{"compound": "Hg4Se3Te", "space_group": "P3m1", "method": "DFT-PBE", "ΔHf [eV atom⁻¹]": -0.2}
{"compound": "Mo₂S₃Se", "space_group": "No. 31", "system": "(010) plane strained biaxially by +3%, remaining dimensions unchanged", "method": "HSE06@PBE", "calculated energy gap [eV]": 0.8, "expt.": "Mo2S3Se (alloy, P63/mmc): optical gap 1.79 eV (1 layer, photoluminescence)"}
{"compound": "Ge₂SbS₂I₃", "space_group": "No. 63", "system": "at 0.5 gigapascals", "method": "rev-vdW-DF2", "remark": "doubtful", "orientationally averaged effective hole mass (harmonic average) [m_0]": 1.474}
{"compound": "Na₂Li₆MnO₆", "space_group": "No. 185", "method": "DFT (r2SCAN)", "maximum local spin moment [μB]": 2.660}
{"compound": "S", "space_group": "P3221", "system": "at 3 GPa", "method": "SCAN", "electron effective mass [m_0]": 0.94}
{"compound": "AgNO₂", "space_group": "No. 44", "system": "+2.4% [100] uniaxial strain", "method": "r2SCAN+D3(BJ)", "orientationally averaged effective hole mass (harmonic average) [m_0]": 1.674, "strain energy per atom [meV/atom]": 0.422, "uniaxial stress (+ tensile, − compressive) [GPa]": 0.403}
{"compound": "LaAgOS", "space_group": "P3m1", "method": "DFT (LDA)", "ΔHf [eV atom⁻¹]": -1.9}
{"compound": "akimotoite (MgSiO₃)", "method": "rigid-ion Morse (force field)", "VRH shear modulus G [GPa]": 76.78, "Hill Young's modulus EH [GPa]": 202.9, "C11 [GPa]": 361.7, "C12 [GPa]": 154.0, "C13 [GPa]": 81.88, "C33 [GPa]": 353.9, "expt.": "shear modulus 132 GPa (akimotoite), C11 472 GPa (ilmenite structure, 298 K), C12 168 GPa (ilmenite, single crystal), C13 70 GPa (ilmenite structure, 298 K), C33 382 GPa (ilmenite structure, 298 K); MgSiO3 (phase not stated): Young's modulus 90 GPa (ceramic)"}
{"compound": "Hf₄ZrCN₄", "space_group": "No. 160", "method": "DFT (LDA)", "remark": "doubtful: it includes the strain energy of another functional's geometry", "ΔHf [eV atom⁻¹]": -2.0}
{"compound": "Sb₂SeTe₂", "space_group": "No. 160", "method": "vdW-DF-cx", "calculated energy gap [eV]": 0.2, "expt.": "Sb2SeTe2 (alloy, R-3m): band gap 0.42 eV (98 K, FTIR)"}
{"compound": "Mg₂CdZn₂O₅", "space_group": "No. 160", "system": "+2% uniaxial deformation along [112̄0], cell otherwise fixed", "method": "DFT (LDA)", "electron effective mass [m_0]": 0.20}
{"compound": "InGa₃Al₂As₆", "space_group": "No. 156", "system": "ε_biax = +1% in the (112̄0) plane", "method": "r2SCAN+rVV10", "electron effective mass [m_0]": 0.07}
{"compound": "Mg₂ScAl₃O₈", "space_group": "No. 166", "method": "DFT-PBEsol", "ΔHf [eV atom⁻¹]": -3.1}
{"compound": "Mg2Ag3Zn", "space_group": "R-3m", "method": "DFT-PBE", "wavenumber of the lowest-lying optical phonon at the Brillouin zone centre (negative if imaginary) [cm-1]": -34.33}
{"compound": "GaAl₂P₂Sb", "space_group": "No. 156", "method": "PET-OMat-S (machine-learned potential)", "wavenumber of the lowest-lying optical phonon at the Brillouin zone centre (negative if imaginary) [cm-1]": 52.87}
{"compound": "Ta₂O₅", "space_group": "No. 139", "method": "mBJ", "calculated direct gap Eg,dir [eV]": 3.178, "expt.": "Ta2O5 (Amm2): band gap 4.0 eV (powder, diffuse reflectance)"}
{"compound": "SnZnO2", "space_group": "P4/nmm", "method": "PBE+D3(BJ)", "cell length a [angstrom]": 3.885, "cell length c [angstrom]": 7.865, "ρ [g/cc]": 6.046, "⟨dNN⟩ [angstrom]": 2.079}
{"compound": "KLaZr₂O₆", "space_group": "No. 38", "method": "DFT-PBE", "cell length a [angstrom]": 8.380, "cell parameter along the b axis [angstrom]": 5.855, "cell length c [angstrom]": 5.915, "ρ [g/cc]": 5.223, "⟨dNN⟩ [angstrom]": 2.195}
{"compound": "Ge₂SbGaTe₅", "space_group": "No. 156", "system": "ε_biax = +1.5% in the (0001) plane", "method": "rev-vdW-DF2", "out-of-plane strain normal to (0001) [%]": -1.772}
{"compound": "VSnS₄", "space_group": "No. 65", "system": "at the lattice parameters of NbSnS₄", "method": "DFT-PBEsol", "⟨dNN⟩ [angstrom]": 2.416, "V-site bond length averaged over the 6 nearest neighbours [angstrom]": 2.389}
{"compound": "In₄PAs₂Sb", "space_group": "No. 38", "system": "[001]–[100] shear strain: +2.25%", "method": "DFT-PBEsol", "strain energy per atom [meV/atom]": 1.474, "shear stress component [GPa]": 0.727}
{"compound": "AgCuAl₄", "space_group": "No. 123", "system": "at 2.5 gigapascals", "method": "DFT-PBEsol", "average DOS within approximately ±0.2 eV of the Fermi level [states/eV per atom]": 0.277}
{"compound": "Cd₃Zn₂S₃Se₂", "space_group": "No. 8", "method": "HSE06@PBE", "calculated direct gap Eg,dir [eV]": 1.895}
{"compound": "BaPbHf₂O₆", "space_group": "No. 25", "method": "revPBE", "remark": "doubtful: it includes the strain energy of another functional's geometry", "ΔHf [eV atom⁻¹]": -2.7}
{"compound": "γ''-FeN", "system": "ε_biax = -1.2% in the (001) plane", "method": "DFT-PBEsol", "remark": "without LO-TO splitting", "ω_max(Γ) [cm-1]": 670}
{"compound": "Mg₆ZnS₇", "space_group": "No. 166", "system": "-2% [0001] uniaxial strain", "method": "DFT-PBEsol", "orientationally averaged effective hole mass (harmonic average) [m_0]": 0.502, "strain energy per atom [meV/atom]": 2.968, "uniaxial stress (+ tensile, − compressive) [GPa]": -2.678}
{"compound": "TiPtSe₄", "space_group": "No. 10", "system": "at 8 gigapascals", "method": "rev-vdW-DF2", "remark": "doubtful", "average DOS within approximately ±0.2 eV of the Fermi level [states/eV per atom]": 0.305}
{"compound": "Sc₂AlBiO₆", "space_group": "No. 146", "method": "DFT-PBEsol", "orientationally averaged effective hole mass (harmonic average) [m_0]": 2.627}
{"compound": "monoclinic NaOH", "space_group": "No. 11", "system": "+1.6% uniaxial deformation along [001], cell otherwise fixed", "method": "HSE06@PBE", "calculated direct gap Eg,dir [eV]": 4.528}
{"compound": "SnSi₂Ge₃", "space_group": "No. 8", "system": "Cm configuration", "method": "rSCAN", "remark": "doubtful: it includes the strain energy of another functional's geometry", "total-energy difference E − E(ordered Cc) [meV/atom]": 18.56}
{"compound": "ErFe6Ge6", "space_group": "P6/mmm", "method": "DFT-PBE", "cell volume per atom [Å³/atom]": 14}
{"compound": "antiperovskite Mn₃PdN", "system": "FM state", "method": "DFT (r2SCAN)", "total magnetic moment per atom [μ_B/atom]": 2.2}